According to MS2, Y$_2$ScAlO$_6$ in No. 187 (pressure: 9 GPa) has a conduction-band effective mass of 0.86 mₑ. At the PET-OMAD-S (machine-learned potential) level, Si3C in R3m (-3% uniaxial strain along [0001]) shows an atomic volume of 14.4 Å³/atom. According to SevenNet-0 (machine-learned potential), ordered MoS$_{1.5}$Se$_{0.5}$ in No. 156 (remark: doubtful: it includes the strain energy of another functional's geometry) has a ΔE$_f$ of -0.84 eV/atom. At the LAK level, W2Nb2S7Se in Pm (remark: doubtful: it includes the strain energy of another functional's geometry) shows a ΔE$_f$ of -0.95 eV/atom. At the GGA-PBEsol level, NbVO$_4$ in No. 109 (-4.5% axial strain in the [001] direction) shows an electronic DOS in a window of about ±0.4 eV centered on the Fermi energy of 0.412 states/eV per atom, a spin polarization near E$_F$ of 43.79 %, a largest single-site spin moment (m$_{max}$) of 1.111 μB, a strain energy per atom of 19.40 meV atom⁻¹ and a uniaxial stress σ (positive in tension) of -11.93 GPa. At the PET-MAD-S 1.6 (machine-learned potential) level, a freestanding sheet of TlBr (remark: without LO-TO splitting) shows a top zone-centre optical mode of 116 cm^-1. At the MACE-MPA-0+D3(BJ) (machine-learned potential) level, Al2Ga6Te3Se3S2 in Pm (at 6 GPa) shows an atomic volume of 22.4 Å³/atom. At the LDA (VWN) level, ordered MnGa$_{0.5}$Al$_{0.5}$Ge in No. 99 ((110)-plane biaxial strain: -2.4%) (remark: doubtful: it includes the strain energy of another functional's geometry) shows a strain energy per atom of -5.174 meV atom⁻¹. According to GGA-PBEsol, L10 CoNi has an electronic DOS in a window of about ±0.4 eV centered on the Fermi energy of 1.175 states/eV per atom, a spin polarization near E$_F$ of -69.97 %, a largest single-site spin moment (m$_{max}$) of 1.641 μB and an E − E(R$\bar{3}$m ordering) of -1.584 meV atom⁻¹. Experimentally, CoNi (alloy, Fm-3m) has an ordered moment of 1.8 μB (for Co, neutron diffuse scattering). According to GGA-PBEsol, beta-Si$_3$N$_4$ (pressure: 6 GPa) has a unit cell dimension a of 7.565 angstrom, a unit-cell edge length c of 2.890 angstrom, a D$_{calc}$ of 3.253 g/cc, an average nearest-neighbor distance of 1.723 angstrom, a shortest center-to-vertex distance in the Si coordination polyhedron of 1.721 angstrom and a longest Si bond length in the first coordination shell of 1.729 angstrom. In the lab, Si3N4 (P63/m) at ambient pressure shows a density of 3.2 g/cm³ (ceramic, hot-pressed, >95% Si3N4). In the lab, Si3N4 (β, P63/m) at ambient pressure shows a = 7.608, c = 2.911 Å. According to GGA-PBE, Cu3P in P-3m1 has a ΔE$_f$ of 0.01 eV/atom. Measurements on Cu3P (P63cm) find a formation enthalpy of -152.3 kJ/mol (298 K). According to GGA-PBEsol, ordered Mg$_{0.125}$Zn$_{0.875}$Te in No. 6 (+2.4% axial strain in the [100] direction) has a hole eff. mass (directional harmonic avg.) of 0.233 mₑ, a strain energy per atom of 2.873 meV atom⁻¹ and a uniaxial stress σ (positive in tension) of 1.397 GPa. At the MACE-MPA-0 (machine-learned potential) level, TlGeBrI2 in Cm shows an atomic volume of 43.4 Å³/atom. According to GGA-PBEsol, SnSi5Ge6 in C2 (+3% uniaxial strain along [010], other dimensions held) (remark: doubtful) has a strain energy per atom of 7.699 meV atom⁻¹. According to r2SCAN meta-GGA, Sr2HfPbO6 in Fm-3m (at 1.5 GPa) (remark: doubtful) has a conduction-band effective mass of 0.35 mₑ. According to PET-MAD-S 1.6 (machine-learned potential), ordered NiP$_{0.5}$As$_{0.5}$ in No. 38 ((001)-plane biaxial strain: -1%) has an atomic volume of 13.0 Å³/atom. According to GGA-PBEsol, CuAl in No. 221 has an electronic DOS in a window of about ±0.2 eV centered on the Fermi energy of 0.317 states/eV per atom, an average Fermi velocity of 8.483 10⁵ m/s, a direction-averaged ω$_p$ of 7.473 eV and an orientation-averaged ρλ product of 9.215 10⁻¹⁶ Ω m². According to GGA-PBE, RuFe in Pm-3m has a second-order elastic constant C$_{12}$ of 185.7 GPa, a second-order elastic constant C$_{44}$ of 151.9 GPa, a largest single-site spin moment (m$_{max}$) of 2.483 μB, a Poisson's ratio ν$_H$ in the Hill approximation of 0.310, a polycrystalline longitudinal elastic wave velocity v$_l$ of 5.815 km/s and a speed of sound (shear waves, polycrystal) of 3.051 km/s. At the GGA-PBEsol level, Co7PtPd6 in P4/mmm (at 16 GPa) shows a volumetric change of -6.198 %. At the r2SCAN meta-GGA level, SiO2 in P6222 shows an atomic volume of 13.7 Å³/atom. Experiment gives it a volume of 13.23 Å³/atom (diffraction). According to HSE06 hybrid DFT, cubic perovskite CaSnO3 in Pm-3m has a calculated smallest valence-to-conduction band gap at the same k-point of 4.498 eV. At the r2SCAN meta-GGA level, KScTi$_2$O$_6$ in No. 123 (lattice parameters set to KScNb$_2$O$_6$ values) shows an average nearest-neighbor distance of 2.125 angstrom and an average of the 6 shortest interatomic distances from the Ti site of 2.001 angstrom. According to r2SCAN meta-GGA, SnSSe in No. 12 has a calculated smallest valence-to-conduction band gap at the same k-point of 1.275 eV. According to PET-OMAD-S (machine-learned potential), RbMoRuAs$_2$ in No. 119 (+2.4% axial strain in the [110] direction) has an atomic volume of 22.8 Å³/atom.